Task: estimate the GGA-PBE result for orthorhombic PtSi (Pnma).
Answer: lattice constant a 5.662 Å, lattice constant b 3.625 Å, lattice constant c 5.997 Å, density 12.04 g/cm³, mean distance to the nearest neighbour 2.438 Å and shortest distance from Si to its first shell of neighbours 2.438 Å
Experimentally, it has a = 5.61, b = 3.6, c = 5.95 Å (powder, X-ray diffraction, on the paper's own axes) and a density of 12.47 g/cm³ (orthorhombic).

Task: estimate the GGA-PBEsol result for Cd2Zn6S7Se (P3m1) (-0.8% biaxial strain in the (0001) plane).
Answer: volume 20.7 Å³ per atom

Q: What does GGA-PBE give for SmCr2Cu2Al (P6/mmm)?
A: The formation energy is 0.00 eV per atom.

Q: What does r2SCAN meta-GGA give for ordered Ca0.2Sr0.8 (R-3m) (on the lattice of BaSr4)?
A: The computed band gap is 0.00 eV.

Task: estimate the GGA-PBEsol result for PdAgCu2 (P4/mmm) (+0.75% biaxial strain in the (001) plane).
Answer: lattice constant a 3.963 Å, lattice constant c 3.441 Å, density 10.49 g/cm³, mean distance to the nearest neighbour 2.624 Å, shortest distance from Cu to its first shell of neighbours 2.624 Å and longest distance from Cu to its first shell of neighbours 2.802 Å

Task: estimate the GGA-PBE result for MnGeN2 (P3m1) (-2% biaxial strain in the (0001) plane) (remark: not the ground state; doubtful).
Answer: density of states within about 0.2 eV of the Fermi level 0.483 states/eV per atom, spin polarisation near the Fermi level -50.42 %, largest spin moment on one atom 2.221 μB and energy relative to the unstrained cell 7.080 meV/atom
Experimentally, unstrained MnGeN2 (Pna21) has an ordered moment of 3.5 μB (for Mn, 298 K).

Task: estimate the GGA-PBEsol result for Li2NiMn3O8 (R3m).
Answer: largest spin moment on one atom 2.679 μB
Experiment gives LiNi0.5Mn1.5O4 (cation-ordered cubic spinel, P4332) an ordered moment of 2.8 μB (for Mn, 5 K, neutron powder diffraction).

Q: What does PBE+D3(BJ) give for ilmenite MgSnO3 (at 5 GPa)?
A: The volume is 11.3 Å³ per atom.

Task: estimate the SevenNet-0 (machine-learned potential) result for Ga6P4AsSb (Cm).
Answer: bulk modulus 67 GPa

Q: What does GGA-PBE give for B2 ScRu (Pm-3m)?
A: The volume is 16.5 Å³ per atom.
Measurements on it find a volume of 16.43 Å³/atom (diffraction).

Task: estimate the GGA-PBE result for FeZn3C4 (Immm).
Answer: density of states within about 0.2 eV of the Fermi level 0.296 states/eV per atom

Task: estimate the GFN1-xTB (tight binding) result for NbW2MoSe8 (Imm2) (at 4.5 GPa).
Answer: volume 17.4 Å³ per atom

Q: What does GGA-PBEsol give for Cd2Zn6S5Se3 (P3m1) (+1% biaxial strain in the (11-20) plane)?
A: The lattice constant a is 3.948 Å, the lattice constant c is 26.27 Å, the density is 4.798 g/cm³, the mean distance to the nearest neighbour is 2.387 Å, the shortest distance from Se to its first shell of neighbours is 2.433 Å and the longest distance from Se to its first shell of neighbours is 2.623 Å.

Task: estimate the optB88-vdW result for ScSb3Se3Te3 (Cm).
Answer: volume 30.6 Å³ per atom

Task: estimate the GGA-PBE result for zircon-type LuVO4 (I41/amd) (+4.5% uniaxial strain along [001]).
Answer: mean transverse strain -1.304 %

Task: estimate the GGA-PBEsol result for HfSnSi2O8 (Immm).
Answer: lattice constant a 5.879 Å, lattice constant b 6.333 Å, lattice constant c 6.467 Å, density 6.639 g/cm³ and mean distance to the nearest neighbour 1.843 Å

Task: estimate the WC result for GeRuSi (F-43m).
Answer: density of states within about 0.2 eV of the Fermi level 0.764 states/eV per atom and mean Fermi velocity 4.785 10⁵ m/s

Q: What does optB88-vdW give for InGa2Bi3 (P3m1)?
A: The density of states within about 0.2 eV of the Fermi level is 0.139 states/eV per atom.

Task: estimate the r2SCAN meta-GGA result for CaCO3 (Pnma) (-1.6% biaxial strain in the (001) plane).
Answer: volume 12.4 Å³ per atom
Experiment gives unstrained CaCO3 (Pnma) a volume of 11.35 Å³/atom (diffraction).

Q: What does GGA-PBEsol give for KSbO2 (R-3m)?
A: The volume is 16.4 Å³ per atom.

Q: What does PET-OMAD-S+D3(BJ) (machine-learned potential) give for TiGe3O8 (C2/m)?
A: The volume is 9.5 Å³ per atom.

Task: estimate the GGA-PBE result for W.
Answer: density of states within about 0.2 eV of the Fermi level 0.448 states/eV per atom, mean Fermi velocity 8.004 10⁵ m/s, Drude plasma energy (mean over directions) 7.416 eV and resistivity times mean free path, ρλ (mean over directions) 8.593 10⁻¹⁶ Ω m²
In the lab, it shows a plasma energy of 6.4 eV. In the lab, W (Im-3m) shows a product of resistivity and mean free path of 10.1 10⁻¹⁶ Ω m² (film, by Fuchs' model, Fuchs-Sondheimer fit of resistivity against thickness).

Q: What does SevenNet-0 (machine-learned potential) give for LaYO3 (R-3c) (at 3 GPa)?
A: The volume is 15.4 Å³ per atom.

Task: estimate the GFN1-xTB (tight binding) result for GeSi2 (I-4m2).
Answer: bulk modulus 80 GPa

Q: What does GGA-PBE give for Ag2S (Cmcm) (-1.2% biaxial strain in the (100) plane)?
A: The energy relative to the unstrained cell is 0.827 meV/atom and the mean in-plane stress, positive in tension is -0.565 GPa.

Task: estimate the GGA-PBE result for CuGaAsCl (I212121) (-1.6% biaxial strain in the (100) plane).
Answer: energy relative to the unstrained cell 2.074 meV/atom and mean in-plane stress, positive in tension -0.848 GPa

Task: estimate the PBE+U result for BiCrO3 (R32) (-3% uniaxial strain along [0001], other dimensions held).
Answer: magnetic moment 0.60 μB per atom
Experimentally, unstrained BiCrO3 (C2/c) has a saturation moment per atom of 0.01 μB (in a saturating field, approximate weak net moment of antiferromagnet, below 120 K).

Task: estimate the PET-MAD-S 1.6 (machine-learned potential) result for Y2PCl3 (P4/mmm).
Answer: bulk modulus 58 GPa

Task: estimate the MACE-MPA-0 (machine-learned potential) result for BaZrAu4Al4 (P4mm).
Answer: formation energy -0.51 eV per atom

Task: estimate the r2SCAN meta-GGA result for SnGeSi2O8 (C2).
Answer: shortest distance from Si to its first shell of neighbours 1.623 Å and longest distance from Si to its first shell of neighbours 1.627 Å

Task: estimate the HSE06@PBE result for a sheet of LaYGeI2 (-1.5% biaxial strain in its plane) (remark: doubtful).
Answer: ionization energy 4.90 eV

Q: What does MACE-MPA-0 (machine-learned potential) give for MgZn2Se3 (P3m1)?
A: The elastic constant C44 is 18.59 GPa, the Poisson's ratio (Hill average) is 0.315, the longitudinal speed of sound in a polycrystal is 4.336 km/s, the transverse speed of sound in a polycrystal is 2.253 km/s and the elastic Debye temperature is 257.1 K.